ZrGeSi2O8 (space group C2, #5), C2 atomic arrangement with 100% mixed pairs by GGA-PBEsol => a 7.461 Å, lattice parameter b 7.430 Å, cell length c 7.422 Å, density 2.809 g/cm³, mean nearest-neighbour distance 1.665 Å
beta-Zr2N2S, pressure: 4.5 GPa by GGA-PBEsol => a 3.567 Å, cell length c 12.58 Å, density 5.809 g/cm³, mean nearest-neighbour distance 2.237 Å, minimum first-shell distance around S 2.764 Å, largest S–ligand distance in the first coordination shell 3.074 Å [measured: Zr2N2S (P63/mmc) at ambient pressure: a = 3.602, c = 12.817 Å (powder, diffraction)]
Sr3Ge2As4 (space group P2_1/c, #14), (001) biaxial strain, ε = -2% by GGA-PBEsol => a 7.441 Å, lattice parameter b 18.05 Å, cell length c 7.536 Å, density 4.976 g/cm³, mean nearest-neighbour distance 2.654 Å, minimum first-shell distance around Sr 3.077 Å [measured: Sr3Ge2As4 (P21/c): a = 7.625, b = 18.514, c = 7.47 Å (diffraction structure determination, on the paper's own axes)]
PtPdSi2 (space group Pmc21) by GGA-PBEsol => a 3.541 Å, lattice parameter b 6.009 Å, cell length c 5.555 Å, density 10.05 g/cm³, mean nearest-neighbour distance 2.428 Å, minimum first-shell distance around Pt 2.415 Å
vanadium tungsten nitride VW7N8 (space group P3m1, #156), uniaxially strained by -0.75% along [0001] by GGA-PBEsol => a 5.666 Å, cell length c 5.640 Å, density 15.36 g/cm³, mean nearest-neighbour distance 2.130 Å, minimum first-shell distance around W 2.129 Å, largest W–ligand distance in the first coordination shell 2.196 Å
manganese gallium aluminum selenide MnGaAlSe4, 2D form by GGA-PBE => a 3.889 Å, mean nearest-neighbour distance 2.461 Å, thickness between the outermost atoms 9.809 Å
barium tantalum titanium oxide Ba3TaTi2O9 (space group P4/mmm, #123) by GGA-PBE => a 4.066 Å, cell length c 12.29 Å, density 6.803 g/cm³, mean nearest-neighbour distance 2.172 Å, minimum first-shell distance around Ti 1.972 Å, largest Ti–ligand distance in the first coordination shell 2.172 Å
intermetallic Y2RhZn (space group P4/mmm, #123), (001) biaxial strain, ε = -3% by GGA-PBE => a 3.401 Å, cell length c 7.266 Å, density 6.839 g/cm³, mean nearest-neighbour distance 2.987 Å, minimum first-shell distance around Y 2.960 Å, largest Y–ligand distance in the first coordination shell 3.813 Å
Hf2Zr5CN6 (space group Cm, #8), (001) biaxial strain, ε = +2.4% by GGA-PBEsol => a 14.39 Å, lattice parameter b 3.295 Å, cell length c 7.795 Å, density 8.850 g/cm³, mean nearest-neighbour distance 2.268 Å, minimum first-shell distance around Zr 2.273 Å
magnesium iron carbide MgFe3C2 (space group P6/mmm, #191) by GGA-PBE => a 5.076 Å, cell length c 2.621 Å
intermetallic RuFe (space group Cm, #8), (001) biaxial strain, ε = +1% by GGA-PBEsol (remark: doubtful) => a 8.534 Å, lattice parameter b 2.599 Å, cell length c 7.089 Å, density 10.97 g/cm³, mean nearest-neighbour distance 2.497 Å, minimum first-shell distance around Fe 2.479 Å
hexagonal close-packed rhodium, uniaxially strained by -1% along [0001] by GGA-PBE => a 2.733 Å, cell length c 4.341 Å, density 12.17 g/cm³, mean nearest-neighbour distance 2.683 Å, minimum first-shell distance around Rh 2.683 Å, largest Rh–ligand distance in the first coordination shell 2.733 Å [measured: unstrained Rh (fcc, Fm-3m): density 12.4 g/cm³ (293 K)]
ordered Ba0.5Sr0.5RuO3 (space group Amm2, #38), uniaxially strained by +1.5% along [100] by GGA-PBE => a 7.644 Å, lattice parameter b 3.274 Å, cell length c 10.38 Å, density 6.684 g/cm³, mean nearest-neighbour distance 2.138 Å, minimum first-shell distance around O 1.971 Å
barium manganese antimonide BaMnSb2 (space group I4/mmm, #139), pressure: 3 GPa by GGA-PBEsol => a 4.308 Å, cell length c 23.40 Å, density 6.666 g/cm³, mean nearest-neighbour distance 2.949 Å, minimum first-shell distance around Sb 2.655 Å, largest Sb–ligand distance in the first coordination shell 3.046 Å [measured: BaMnSb2 (D023, I4/mmm) at ambient pressure: a = 4.53, c = 24.34 Å]
molybdenum sulfide selenide (MoSeS) (space group C2/m, #12), (100) biaxial strain, ε = +2% by PBE+D3(BJ) => a 25.34 Å, lattice parameter b 3.277 Å, cell length c 5.662 Å, density 5.973 g/cm³, mean nearest-neighbour distance 2.453 Å, minimum first-shell distance around Mo 2.409 Å
ordered MoS1.25Se0.75 (space group Pm, #6), (001) biaxial strain, ε = +0.8% by PBE+D3(BJ) => a 5.573 Å, lattice parameter b 3.222 Å, cell length c 12.32 Å, density 5.861 g/cm³, mean nearest-neighbour distance 2.433 Å, minimum first-shell distance around Se 2.523 Å